Computed values

GGA-PBE run on Pb2ZrSnO6 (P4/mmm, tetragonal), at 15 gigapascals finished: atomic volume = 13 A^3/atom
LDA+U run on ordered K0.5Rb1.5NiO2 (Amm2, orthorhombic), +2.4% (001) biaxial strain (remark: doubtful: it includes the strain energy of another functional's geometry) finished: energy relative to the unstrained structure = 20.75 meV/atom
r²SCAN run on ordered GeSe0.5Te0.5 (Cm, monoclinic) finished: calculated lowest direct band-gap energy E_dir = 0.837 eV
GGA-PBEsol run on SnSi2 (Fm-3m, cubic) finished: formation enthalpy = 0.7 eV per atom
r2SCAN+D3(BJ) run on mercury (R-3m, rhombohedral) finished: atomic volume = 26 A^3/atom [experimental value: Hg (P21/c): volume 45.13 Å³/atom (diffraction)]
rSCAN run on MnAu2Al (Fm-3m) finished: calculated band gap = 0.0 eV
DFT-LDA run on ordered W0.5Mo0.5STe (P-6m2, hexagonal) (remark: without LO-TO splitting) finished: highest phonon wavenumber at q = 0 (without LO–TO splitting) = 438 cm^-1
PBEsol+D3(BJ) run on ordered InGa0.5Al0.5O3 (P-6m2, hexagonal), +3% (11-20) biaxial strain finished: calculated band gap = 1.2 eV
EAM (force field) run on CoPdNi6 (P4/mmm, tetragonal) finished: elastic constant C44 = 102.6 GPa, ν_VRH = 0.320, polycrystalline P-wave velocity = 5.319 km s⁻¹, speed of sound (shear waves, polycrystal) = 2.738 km s⁻¹, Debye temperature derived from elastic moduli = 404.6 K
GGA-PBEsol run on Sr2TiSnO6 (P4/mmm, tetragonal) finished: atomic volume = 13 A^3/atom
PBE+D3(BJ) run on ordered WSe1.5Te0.5 (P-6m2, hexagonal), P3m1-ordered, unlike-pair fraction 15% (remark: doubtful) finished: CBM effective mass = 0.56 m_0
rev-vdW-DF2 run on SI2 (P42/mnm), on the lattice of SeI2 finished: directionally averaged hole effective mass (harmonic mean) = 1.655 m_0, arithmetic mean of the Voigt and Reuss shear moduli = 3.55 GPa, E_VRH = 9.09 GPa, elastic constant C11 = 6.81 GPa, elastic constant C12 = 5.34 GPa
r²SCAN run on berndtite (tin disulfide) (P-3m1, trigonal) finished: calculated band gap = 1.5 eV [experimental value: band gap 2.14 eV (300 K, optical absorption)]
GGA-PBEsol run on zincblende gallium arsenide finished: bulk modulus K = 69 GPa [experimental value: bulk modulus 75.3 GPa (298 K, adiabatic)]
SevenNet-0 (machine-learned potential) run on InGaS3 (R3c, rhombohedral) finished: formation enthalpy = -0.5 eV per atom
PET-MAD-S 1.6 (machine-learned potential) run on Sc5YN6 (P2/m, monoclinic) finished: atomic volume = 12 A^3/atom
r²SCAN run on ordered TlTa0.5Nb0.5O3 (P4/mmm, tetragonal), uniaxial [110] strain of +3%, laterally clamped finished: calculated lowest direct band-gap energy E_dir = 0.248 eV
r2SCAN+D3(BJ) run on CaB6 (Pm-3m), -1.5% uniaxial strain along [001] finished: atomic volume = 10 A^3/atom [experimental value: unstrained CaB6 (Pm-3m): volume 10.17 Å³/atom (diffraction)]
GGA-PBE run on TaSi3C4 (P3m1), +1.6% uniaxial strain along [0001] finished: unit cell dimension a = 3.156 Å, lattice parameter c = 10.79 Å, mass per unit volume = 5.590 g/cm^3, mean distance to the closest neighbouring atom = 1.935 Å, min. Ta–1NN distance = 2.053 Å, longest center-to-vertex distance in the Ta coordination polyhedron = 2.201 Å
GGA-PBEsol run on HgMn3Te4 (P-3m1, trigonal), spin polarization neglected finished: calculated band gap = 0.0 eV
SevenNet-l3i5 (machine-learned potential) run on Ru2FePb (Fm-3m) finished: bulk modulus K = 151 GPa
GGA-PBEsol run on cubic CaVO3 (Pm-3m, cubic) finished: lowest optical-branch frequency at the BZ center (negative for an imaginary mode) = 101.7 cm^-1
MS2 run on Ni2AgSn (Fm-3m, cubic), -3% uniaxial deformation along [111] finished: electronic density of states near the Fermi level (within about 0.2 eV) = 0.518 states/eV per atom, mean magnitude of the group velocity on the Fermi surface = 6.710 10⁵ m/s
AM05 run on ditungsten carbide (P-3m1, trigonal), lattice parameters set to Ta2C values finished: calculated band gap = 0.0 eV [experimental value: unstrained W2C (hexagonal): band gap 0 eV (a metal, no gap)]